Simulation summary

Within DFT-HSE06, the (110) surface of zinc-blende SiGe (space group F-43m) (7.9 Å film, hydrogen-capped) is found to have an ionization potential (IP) of 5.0 eV. Within DFT-PBE, the (010) surface of SnGe4Si (space group Imm2) (4.1 Å film, hydrogen-capped) is found to have an ionization potential (IP) of 4.7 eV. Within DFT-PBEsol, a (100) slab of ordered Sn0.5Ge0.5O2 (space group #65) (12.9 Å film) is found to have an ionization potential (IP) of 8.0 eV. A nanosheet of Sn3SeS2O3 was studied in DFT-PBEsol (remark: doubtful), where its ionization potential (IP) equals 6.3 eV. The (110) surface of Rb2NaCoF6 (space group Fm-3m) (6.1 Å film) was studied in DFT-PBE, where its ionization potential (IP) equals 5.6 eV. A sheet of BiInSe3 (space group C2/m) (1 layer) was studied in HSE06@PBE, where its ionization potential (IP) equals 6.0 eV. Within DFT-PBEsol, a (100) slab of ordered Ga0.5Al0.5N (space group #115) (11.0 Å film) is found to have an ionization potential (IP) of 5.7 eV. A (110) slab of zincblende BP (6.4 Å film) was studied in SCAN, where its ionization potential (IP) equals 6.0 eV. Within PBE0@PBE, a nanosheet of 2H-GaS (4 layers) is found to have an ionization potential (IP) of 6.5 eV. In the lab, GaS (P63/mmc) shows an ionisation energy of 6.5 eV (ultraviolet photoemission in ultrahigh vacuum). A (010) slab of high-temperature LaBO3 (5.1 Å film) was studied in HSE06@PBE, where its ionization potential (IP) equals 7.7 eV. Within AM05, the (11-20) surface of Cd4S3Te (space group R-3m) (7.8 Å film) is found to have an ionization potential (IP) of 5.0 eV. A (11-20) slab of MgGeN2 (space group #156) (6.5 Å film) was studied in r²SCAN+D3(BJ), where its ionization potential (IP) equals 5.2 eV. A (11-20) slab of InGaAlAs3 (space group #156) (4.1 Å film) was studied in DFT-PBEsol, where its ionization potential (IP) equals 5.3 eV. Within r²SCAN+rVV10, a nanosheet of MoSSe (space group #12) (2 layers) is found to have an ionization potential (IP) of 5.4 eV. Within HSE06@PBE, a (10-10) slab of wurtzite ZnSe (13.8 Å film) is found to have an ionization potential (IP) of 6.3 eV. When ZnSe (F-43m) is measured, the ionisation energy is 6.82 eV (vacuum-cleaved surface). A (010) slab of In2AlAs3 (space group #44) (12.6 Å film) was studied in DFT (LDA), where its ionization potential (IP) equals 5.2 eV. Within vdW-DF-cx, a nanosheet of BN (space group #187) (1 layer) is found to have an ionization potential (IP) of 5.9 eV. A (10-10) slab of wurtzite CdTe (11.9 Å film) was studied in WC, where its ionization potential (IP) equals 5.3 eV. Measurements on CdTe (F-43m) find an ionisation energy of 5.72 eV. A (110) slab of rutile HfO2 (space group #136) (10.4 Å film) was studied in revPBE, where its ionization potential (IP) equals 6.8 eV. A (11-20) slab of ordered CdS0.5Se0.5 (space group #156) (8.6 Å film) was studied in revTPSS, where its ionization potential (IP) equals 6.0 eV. Within DFT (LDA), a (010) slab of InGaAlP3 (space group #8) (5.9 Å film) is found to have an ionization potential (IP) of 5.7 eV. A (110) slab of cubic AlAs (6.1 Å film) was studied in DFT (LDA), where its ionization potential (IP) equals 5.6 eV. In the lab, AlAs (F-43m) shows an ionisation energy of 6 eV. Within DFT-PBE, a (11-20) slab of YAlO3 (space group #167) (10.6 Å film) is found to have an ionization potential (IP) of 6.4 eV. Within DFT-PBE, the (100) surface of HgZn2SeTe2 (space group Imm2) (6.4 Å film) is found to have an ionization potential (IP) of 5.1 eV. A (0001) slab of phenacite-type Ge3N4 (6.2 Å film) was studied in HSE06@PBE, where its ionization potential (IP) equals 7.1 eV. A (010) slab of ordered Sc0.6Al0.4N (space group #71) (4.4 Å film) was studied in DFT-PBEsol, where its ionization potential (IP) equals 3.8 eV. Within DFT-PBEsol, a nanosheet of ordered GeS0.5Se0.5 (space group #26) (2 layers) (remark: doubtful) is found to have an ionization potential (IP) of 4.8 eV. In experiments on GeS0.5Se0.5 (alloy, Pnma), the ionisation energy is 5.6 eV (XPS). A (11-20) slab of Al2NP (space group #160) (6.9 Å film) was studied in DFT-HSE06, where its ionization potential (IP) equals 5.7 eV. The (11-20) surface of InGaPSb (space group R3m) (6.3 Å film) was studied in DFT-PBEsol, where its ionization potential (IP) equals 4.9 eV. A (110) slab of ordered Hf0.5Ti0.5O2 (space group #141) (9.5 Å film) was studied in DFT-PBEsol, where its ionization potential (IP) equals 7.5 eV. A (110) slab of TiSnS4 (space group #74) (7.6 Å film) was studied in PBE+rVV10L, where its ionization potential (IP) equals 6.2 eV. A (010) slab of ordered Sn0.5Si0.5O2 (space group #65) (9.7 Å film) was studied in DFT-PBE, where its ionization potential (IP) equals 7.0 eV.